| Formula | Space group | System | Functional | Mean atomic volume [Å^3/atom] | expt. |
|---|---|---|---|---|---|
| ordered Ga0.5Al0.5N | P3m1 | (0001) in-plane biaxial strain of -2.4% | PET-OMAD-S (machine-learned potential) | 10.5 | - |
| La2PtO4 | I4/mmm | at 2 GPa | revPBE | 15.3 | - |
| Li2MgSb2O7 | I4/mmm | at 3 GPa | PBE | 11.5 | - |
| ordered Ba0.5Ca0.5FCl | P4mm | -0.8% [001] uniaxial strain | SevenNet-0 (machine-learned potential) | 20.8 | - |
| Pt3PdSi4 | Pm | - | PBE | 15.3 | - |
| WN2 | P6_3/mmc | - | PBEsol | 9.5 | WN2 (R-3m): volume = 13.18 Å³/atom (diffraction) |
| Ti3V2N5 | R-3m | external pressure of 20 GPa | PBEsol | 8.5 | - |
| fluorite-type CoSi2 | - | external pressure of 6 GPa | r²SCAN | 12.2 | CoSi2 (Fm-3m) at ambient pressure: volume = 12.87 Å³/atom (diffraction) |
| Tl2SnGeCl6 | P4/mmm | at 8 GPa | PET-OMAD-S (machine-learned potential) | 24.6 | - |
| YSi2 | P6/mmm | - | rSCAN | 19.0 | volume = 17.71 Å³/atom (diffraction) |
| ordered Cd0.5Zn0.5S0.5Se0.5 | P3m1 | - | LDA | 22.9 | - |
| Rb2Pd3Se4 | Fddd | - | RPBE | 31.5 | - |